Computed values

Task: estimate the HSE06 result for VNb2TaO8 (Cmm2, orthorhombic).
Answer: maximum site-projected spin moment 2.458 Bohr magnetons

Task: estimate the PBEsol result for rutile VO2 (P42/mnm).
Answer: lattice parameter along the a axis 4.536 Å, c 2.802 Å, mass density 4.777 g/cm^3 and average nearest-neighbor distance 1.905 Å
Experimentally, it has a = 4.54 Å (rutile, X-ray diffraction) and a density of 4.65 g/cm³ (C4 (rutile type)).

Task: estimate the WC result for ordered Hg0.25Zn0.75S (P3m1, trigonal).
Answer: direction-averaged hole mass m_h (harmonic mean) 0.494 m₀

Task: estimate the PBEsol result for ordered In0.5Al0.5N (R3m, rhombohedral) (at 3 GPa).
Answer: frequency of the lowest Γ-point optical mode (negative values denote imaginary frequencies) 136.8 cm⁻¹

Q: What does PBEsol give for a sheet of MnP2GeTe6?
A: The average nearest-neighbor distance is 2.515 Å, the separation of the outermost nuclei along the surface normal is 3.317 Å, the lattice parameter along the a axis is 6.786 Å and the first-shell ⟨d⟩ at the Te site is 2.561 Å.

Task: estimate the LDA result for CoW3 (Fm-3m, cubic).
Answer: volume per atom 14.1 Å³ per atom

Q: What does PBEsol give for SiC (Cm, monoclinic)?
A: The volume per atom is 11.1 Å³ per atom.
As measured, SiC (27-layer polytype, R3m) has a volume of 10.34 Å³/atom (diffraction).

Q: What does r2SCAN give for LiCo2 (P63/mmc, hexagonal) (spin-restricted) (remark: doubtful)?
A: The mean density of states in a window of roughly ±0.4 eV centred on E_F is 1.462 states/eV per atom.

Q: What does PBEsol give for ordered Ba0.5Sr0.5HfO3 (I-42m, tetragonal)?
A: The volume per atom is 13.9 Å³ per atom.

Q: What does WC give for cubic K2Sn2O3 (+1.6% equibiaxial strain in (111), other strain components zero)?
A: The theoretical band gap E_g is 1.14 eV.

Q: What does LDA give for KLaTi2O6 (P4/mmm, tetragonal) (-1.5% isotropic strain within the (100) plane)?
A: The volume per atom is 11.3 Å³ per atom.

Q: What does LDA give for type-VIII clathrate Si?
A: The theoretical band gap E_g is 1.20 eV.
Measurements on Si (α) find a band gap of 1.1 eV.

Task: estimate the rev-vdW-DF2 result for CrMoO6 (P21/m, monoclinic) (-1.5% isotropic strain within the (001) plane).
Answer: lattice parameter along the a axis 3.981 Å, b-axis length 3.522 Å, c 13.97 Å, mass density 4.137 g/cm^3, average nearest-neighbor distance 1.707 Å and shortest Mo–neighbor distance in the first coordination shell 1.684 Å

Q: What does SevenNet-0 (machine-learned potential) give for KLaRuO4 (I4mm, tetragonal)?
A: The frequency of the lowest Γ-point optical mode (negative values denote imaginary frequencies) is 49.68 cm⁻¹.

Q: What does PBEsol give for gamma′-Cu3Al?
A: The mean density of states in a window of roughly ±0.2 eV centred on E_F is 0.315 states/eV per atom and the relative energy E_rel (reference: Pmmm structure) is -53.65 meV per atom.

Task: estimate the r2SCAN result for Au2CoGeO4 (Pc, monoclinic).
Answer: maximum site-projected spin moment 2.640 Bohr magnetons

Task: estimate the r2SCAN+rVV10 result for hcp Li (P63/mmc) (+1% uniaxial strain along [11-20]).
Answer: mean density of states in a window of roughly ±0.2 eV centred on E_F 0.456 states/eV per atom, mean carrier speed at the Fermi energy 8.430 10⁵ m/s, strain energy 0.063 meV per atom and axial stress under uniaxial loading (tensile positive) 0.049 GPa

Task: estimate the MACE-MPA-0+D3(BJ) (machine-learned potential) result for BaTi2SnO6 (P4/mmm, tetragonal).
Answer: E_f -2.86 eV atom⁻¹

Task: estimate the PBE0 result for ordered Ge0.75Si0.25 (P3m1, trigonal) (+1.5% isotropic strain within the (0001) plane).
Answer: theoretical minimum direct band gap 1.272 eV

Q: What does PBE give for AgAu2Sn (Pmm2, orthorhombic) (with the lattice vectors of AgCu2Sn)?
A: The theoretical band gap E_g is 0.00 eV.

Task: estimate the r2SCAN result for ordered PbS0.25Se0.75 (P-6m2, hexagonal).
Answer: volume per atom 35.1 Å³ per atom

Q: What does PBE+D3(BJ) give for WSSe (P3m1)?
A: The lattice parameter along the a axis is 3.215 Å, the c is 24.93 Å, the mass density is 8.780 g/cm^3 and the average nearest-neighbor distance is 2.461 Å.

Q: What does MACE-MPA-0 (machine-learned potential) give for BaCaSn2O6 (P4/mmm)?
A: The volume per atom is 14.0 Å³ per atom.

Q: What does PBE give for ordered Mg0.25Cd0.75Se (P3m1, trigonal)?
A: The C33 is 73.15 GPa and the C44 is 12.92 GPa.

Q: What does HSE06@PBE give for HgZn3S2Se2 (Cm) (+1.5% uniaxial strain along [100], other dimensions held)?
A: The theoretical minimum direct band gap is 1.312 eV.

Task: estimate the PBE result for zinc-blende TiC (F-43m) (remark: without LO-TO splitting).
Answer: highest phonon wavenumber at q = 0 (without LO–TO splitting) 542 cm⁻¹

Q: What does PBE give for LaYAl2O6 (R32) (-0.8% biaxial strain in the (0001) plane) (remark: doubtful)?
A: The direction-averaged hole mass m_h (harmonic mean) is 1.671 m₀.

Q: What does r2SCAN give for pyrite-type RuS2 (Pa-3, cubic)?
A: The volume per atom is 14.9 Å³ per atom.
In the lab, RuS2 (Pa-3) shows a volume of 14.72 Å³/atom (diffraction).

Task: estimate the PBE+D4 result for KBeN (Cmce) (remark: doubtful).
Answer: direction-averaged hole mass m_h (harmonic mean) 1.144 m₀

Q: What does GW (G0W0@PBE) give for SrTiO3 (P4mm, tetragonal)?
A: The theoretical band gap E_g is 3.38 eV.
In the lab, SrTiO3 (Pm-3m) shows a band gap of 3.2 eV (powder, photoelectrochemical photocurrent spectrum).

Q: What does PET-OMat-S (machine-learned potential) give for ordered MnSe0.5Te0.5 (P-6m2, hexagonal) (remark: without LO-TO splitting)?
A: The highest phonon wavenumber at q = 0 (without LO–TO splitting) is 162 cm⁻¹.

Q: What does MACE-MPA-0+D3(BJ) (machine-learned potential) give for ordered HfS0.5Se1.5 (P3m1, trigonal) (-1% isotropic strain within the (0001) plane) (remark: without LO-TO splitting)?
A: The highest phonon wavenumber at q = 0 (without LO–TO splitting) is 311 cm⁻¹.